orthorhombic LaFeO3: theory against experiment

Bulk modulus: lab: 172 GPa (high-pressure diffraction); 175 GPa (powder, 110 K, high-pressure neutron diffraction to 6.4 GPa); 170 GPa (powder, 290 K, high-pressure neutron diffraction to 5.5 GPa) | calculated: r2SCAN+U+rVV10 181 GPa; r²SCAN 175 GPa; r2SCAN+U 176 GPa
Density: lab: 6.705 g/cm³ (orthorhombic perovskite, Pbnm, powder, XRD Rietveld refinement); 6.63 g/cm³ (orthorhombic); 6.631 g/cm³ (perovskite, from unit-cell volume); 6.656 g/cm³ (orthorhombic perovskite, Pbnm setting, X-ray density) | calculated: GGA-PBE 6.51 g/cm³; r2SCAN+U 6.6 g/cm³; PBE+U 6.43 g/cm³; r2SCAN+U+rVV10 6.66 g/cm³; r2SCAN+rVV10 6.71 g/cm³; r2SCANh 6.67 g/cm³; r²SCAN 6.64 g/cm³; HSE06 6.65 g/cm³
Curie-Weiss temperature: lab: -2000 K (very approximate, Curie-Weiss law poorly obeyed) | calculated: r2SCAN+U fit to orders -1019 K; r²SCAN -831 K